First-principles data

We ran PET-OMat-S+D3(BJ) (machine-learned potential) on a sheet of CdI2-type SiS2 [P-3m1] (3 layers) and found that its cleavage energy Ecl is 0.34 J/m^2.
We ran DFT (r2SCAN) on Ga₄BAs₄Sb(112̄0) surface [R3m, #160] (slab thickness = 3.9 Å) and found that its specific surface energy is 0.38 J/m^2.
We ran DFT (r2SCAN) on Ca₃TaNb₃N₈ [R3̄m, #166] and found that its heat of formation is -1.33 eV atom⁻¹.
When BeZn₂Se₃ [P3m1, #156] is calculated with hybrid DFT (HSE06), the computed band gap is 2.94 eV.
When Ag₄SiSe₄ [Cm, #8] is calculated with DFT-PBEsol (remark: without LO-TO splitting), the maximum zone-center phonon frequency (no LO-TO splitting) is 392 cm^-1.
When the (111) surface of Rb2ReBr6 [Fm-3m] (12.1 Å film) is calculated with DFT-PBEsol (remark: not the ground state), the computed band gap is 0.87 eV.
We ran r²SCAN+D3(BJ) on a neutral missing H atom in PH₄Br (phosphonium bromide) [P4/nmm, #129] (48 atoms per supercell) and found that its mean outward displacement of first-shell atoms from the defect site is -0.179 Å and its largest host-atom relaxation distance is 0.585 Å.
When SrRh₂O₆(112̄0) surface [P3̄1m, #162] (slab thickness = 10.4 Å) is calculated with MACE-MPA-0 (machine-learned potential), the specific surface energy is 0.70 J/m^2.
When a neutral missing Mg atom (13-fold site) in Mg₂ZrRh [P4mm, #99] (32 atoms per supercell) is calculated with hybrid DFT (HSE06), the DOS within ~0.4 eV of EF is 0.479 states/eV per atom.
When a neutral H interstitial in TlMnAlF6 [P312] (27-atom cell) is calculated with DFT-PBEsol, the total magnetic moment per cell is 14 Bohr magnetons and the maximum spin magnetic moment on a single atom is 4.353 Bohr magnetons.
When ordered W₀.₆₂₅Mo₀.₃₇₅(101̄0) surface [R32, #155] (slab thickness = 4.1 Å) is calculated with r²SCAN+SOC (remark: doubtful: it includes the strain energy of another functional's geometry), the specific surface energy is 3.47 J/m^2.
We ran DFT (r2SCAN) on Zr replacing Hf (15-fold site) in Hf₅Si₃ [P6₃/mcm, #193] (dopant: Zr, 10%) and found that its length of lattice vector a is 7.871 Å, its c-axis length is 5.491 Å, its average bond length at the dopant site (15 nearest neighbors) is 3.188 Å and its relative change in mean atomic volume is 0.504 %.
We ran DFT-PBEsol on KBaMo₆Te₆ [P6̄, #174] and found that its aggregate shear-wave velocity VS is 1.963 km s⁻¹ and its Debye temperature ΘD from the average sound velocity is 220.6 K.
We ran BLYP on CuAgZnBr₄ [P222, #16] and found that its B0 is 22 GPa.
When SrHgGeSe4 [Ama2] is calculated with DFT (r2SCAN), the length of lattice vector a is 10.95 Å, the b lattice parameter is 10.85 Å and the c-axis length is 6.717 Å. In the lab, it shows a = 10.838, b = 10.746, c = 6.638 Å (293 K, X-ray diffraction, on the paper's own axes).
We ran DFT-PBEsol on Mn replacing W in WMoGe₂Si₂ [Amm2, #38] (site fraction 1/6) and found that its substitution energy is 0.47 eV.